When B5P2BiSb2 (R3m) is calculated with PBEsol, the density of states within about 0.2 eV of the Fermi level is 0.060 states/eV per atom.

We ran PBEsol on BiCo$_2$SbO$_8$ (No. 71) and found that its formation energy is -1.04 eV/atom.

We ran TASK on NbLaS$_4$ (No. 88) (remark: doubtful) and found that its mean electron effective mass is 1.46 m_e.

When ZnMgCa$_2$N (No. 123) is calculated with LDA, the density of states within about 0.2 eV of the Fermi level is 0.559 states/eV per atom, the shear modulus (Hill average) is 44.53 GPa, the Young's modulus (Hill average) is 109.8 GPa, the elastic constant C11 is 133.8 GPa, the elastic constant C12 is 28.40 GPa and the elastic constant C13 is 40.51 GPa.

When Al$_4$ScY$_3$O$_{12}$ (No. 6) is calculated with r2SCAN, the elastic Debye temperature is 760.8 K.

We ran GFN1-xTB (tight binding) on CGe8Si3 (P3m1) and found that its lowest optical phonon at the zone centre (negative if imaginary) is -132.9 cm⁻¹.

We ran PBEsol on Pd2NiSn (P4/nmm) and found that its formation energy is -0.39 eV/atom.

We ran r2SCAN on AlW$_2$C (No. 194) and found that its lattice constant a is 2.982 Å, its lattice constant c is 13.68 Å, its density is 12.83 g/cm³, its mean distance to the nearest neighbour is 2.286 Å, its shortest distance from Al to its first shell of neighbours is 2.775 Å and its longest distance from Al to its first shell of neighbours is 2.982 Å.

When InGaSSe2 (P3m1) is calculated with r2SCAN+rVV10, the density of states within about 0.2 eV of the Fermi level is 0.119 states/eV per atom.

When Ca4BiSe2Cl (I4/mmm) is calculated with SCAN+rVV10, the volume is 27.6 Å³/atom.

We ran HSE06+D3(BJ) on C28H24N2O4S4 (P-1) (remark: doubtful: the cell isn't fully relaxed) and found that its computed band gap is 1.92 eV.

We ran PBEsol on LiNa$_2$SbTe$_4$ (No. 82) (remark: doubtful: the gap is so narrow that the bands may be inverted) and found that its hole mass (harmonic mean over directions) is 0.641 m_e.

We ran r2SCAN on CdTiBr6 (R-3) and found that its computed smallest direct gap is 1.607 eV.

When CuCoMg$_2$N$_2$ (No. 47) is calculated with PET-OMat-S (machine-learned potential), the bulk modulus is 119 GPa.

We ran PBEsol on Fe$_3$Mn (No. 166) (-1.2% uniaxial strain along [0001]) and found that its density of states within about 0.2 eV of the Fermi level is 1.160 states/eV per atom, its mean Fermi velocity is 2.824 10⁵ m/s, its spin polarisation near the Fermi level is 45.85 %, its largest spin moment on one atom is 1.978 μB, its energy relative to the unstrained cell is 1.600 meV/atom and its uniaxial stress, positive in tension is -4.449 GPa.

When AlMo$_2$Ti$_3$ (No. 123) is calculated with r2SCAN, the volume is 16.0 Å³/atom.

Measurements on unstrained Sb2Te3 (R-3m) find a volume of 31.24 Å³/atom (diffraction). When Sb2Te3 (R-3c) (+1% uniaxial strain along [1-100]) is calculated with TM, the volume is 34.2 Å³/atom.

We ran PBEsol on LaAuTiO4 (P4/nmm) (at 9 GPa) and found that its volume is 12.3 Å³/atom.

We ran HSE06 on ordered Ge$_{0.2}$Si$_{0.8}$ (No. 141) and found that its elastic Debye temperature is 567.1 K.

When MgIn2SiO6 (R-3) is calculated with PBEsol, the hole mass (harmonic mean over directions) is 1.952 m_e, the shear modulus (Hill average) is 92.80 GPa, the Young's modulus (Hill average) is 231.6 GPa, the elastic constant C11 is 324.5 GPa and the elastic constant C12 is 120.7 GPa.

When Al5P2AsSb2 (P1) is calculated with r2SCAN, the formation energy is -0.49 eV/atom.

When TlAg$_2$O$_4$ (No. 88) is calculated with MACE-MPA-0 (machine-learned potential), the bulk modulus is 97 GPa.

We ran GAM on CdRuBa$_2$N (No. 123) and found that its elastic constant C33 is 192.7 GPa, its elastic constant C44 is 24.16 GPa, its Poisson's ratio (Hill average) is 0.273, its longitudinal speed of sound in a polycrystal is 3.602 km/s, its transverse speed of sound in a polycrystal is 2.013 km/s and its elastic Debye temperature is 219.8 K.

We ran r2SCAN+D3(BJ) on ordered CuSbSe$_{0.75}$S$_{0.25}$Te (No. 6) (-3% biaxial strain in the (001) plane, other dimensions held) and found that its mean distance to the nearest neighbour is 2.637 Å, its shortest distance from Te to its first shell of neighbours is 2.573 Å and its longest distance from Te to its first shell of neighbours is 2.595 Å.

We ran PBEsol on SnIrMn$_2$Sc$_3$Ge$_2$ (No. 38) (+3% uniaxial strain along [010]) and found that its lattice constant a is 4.042 Å, its lattice constant b is 11.74 Å, its lattice constant c is 6.535 Å, its density is 7.506 g/cm³, its mean distance to the nearest neighbour is 2.631 Å and its shortest distance from Ir to its first shell of neighbours is 2.578 Å.

We ran WC on TaMo2 (Fd-3m) (on the lattice of TaV2) and found that its density of states within about 0.2 eV of the Fermi level is 1.097 states/eV per atom.

We ran r2SCAN+D3(BJ) on C$_8$O$_4$Te$_2$ (No. 58) (+1% biaxial strain in the (001) plane) and found that its lowest optical phonon at the zone centre (negative if imaginary) is 20.16 cm⁻¹.

We ran GLLB-SC on Ti$_2$HfS$_6$ (No. 12) (on the lattice of HfZr2S6) (remark: doubtful) and found that its mean electron effective mass is 1.20 m_e.

When CoCuC$_4$N$_4$Se$_4$ (No. 82) is calculated with r2SCAN, the net magnetic moment is 0.29 μB/atom.

We ran GAM on rock-salt thallium monochloride (No. 225) (-2% biaxial strain in the (110) plane) and found that its energy relative to the unstrained cell is 3.133 meV/atom and its mean in-plane stress, positive in tension is -0.591 GPa.

When Ag$_2$V (No. 63) is calculated with MACE-MPA-0 (machine-learned potential), the elastic Debye temperature is 257.2 K.

We ran PET-OMAD-S (machine-learned potential) on SnY$_4$Mg$_3$ (No. 166) (-2.4% uniaxial strain along [11-20]) and found that its volume is 25.7 Å³/atom.